First-principles data

At the DFT (r2SCAN) level, NbV4Ga3 [Cmmm] shows a mean atomic volume of 14.6 Å³ per atom.

According to DFT (r2SCAN), MgBe6C2N2 [R-3m] has a mean atomic volume of 7.1 Å³ per atom.

According to r2SCAN+rVV10, tetragonal copper gallium phosphide Cu$_{3}$Ga$_{2}$P$_{4}$ [P-4m2] (NSP calculation) has a mean atomic volume of 17.1 Å³ per atom.

According to r2SCAN+rVV10, monoclinic tin niobium telluride Sn$_{2}$NbTe$_{6}$ [Pc] has a mean atomic volume of 31.0 Å³ per atom.

According to hybrid DFT (HSE06), BaGeO2 [Cmcm] has a mean atomic volume of 20.1 Å³ per atom.

At the DFT (r2SCAN) level, triclinic KCu$_{2}$Cl$_{4}$F [P-1] shows a mean atomic volume of 23.7 Å³ per atom.

At the DFT (r2SCAN) level, tetragonal intermetallic Mo$_{3}$Mn [P4/mmm] shows a mean atomic volume of 15.0 Å³ per atom.

At the r2SCAN+rVV10 level, monoclinic nickel ruthenium antimonide Ni$_{3}$RuSb$_{3}$ [P2$_{1}$] shows a mean atomic volume of 16.2 Å³ per atom.

According to DFT (r2SCAN), tetragonal intermetallic Ir$_{5}$Bi [P4/nmm] has a mean atomic volume of 18.2 Å³ per atom.

According to DFT-PBEsol, hexagonal vanadium molybdenum nitride VMo$_{3}$N$_{4}$ [P6$_{3}$mc] has a mean atomic volume of 9.5 Å³ per atom.

According to DFT (r2SCAN), Zn2ScNbN4 [Pm] has a mean atomic volume of 11.6 Å³ per atom.

According to DFT (r2SCAN), La3NiBSe7 [P63] has a mean atomic volume of 24.3 Å³ per atom.

At the DFT (r2SCAN) level, cubic scandium nickel phosphide Sc$_{3}$Ni$_{20}$P$_{6}$ [Fm-3m] shows a mean atomic volume of 11.6 Å³ per atom.

In the lab, LiAlH4 (P21/c) shows a volume of 11.47 Å³/atom (diffraction). According to DFT (r2SCAN), orthorhombic lithium aluminium hydride [Pnc2] has a mean atomic volume of 8.4 Å³ per atom.

According to DFT (r2SCAN), tetragonal osmium vanadium oxide OsV$_{2}$O$_{6}$ [P-42$_{1}$m] has a mean atomic volume of 10.1 Å³ per atom.

At the DFT (r2SCAN) level, tetragonal intermetallic FeNi$_{2}$Au [P4/nmm] shows a mean atomic volume of 12.6 Å³ per atom.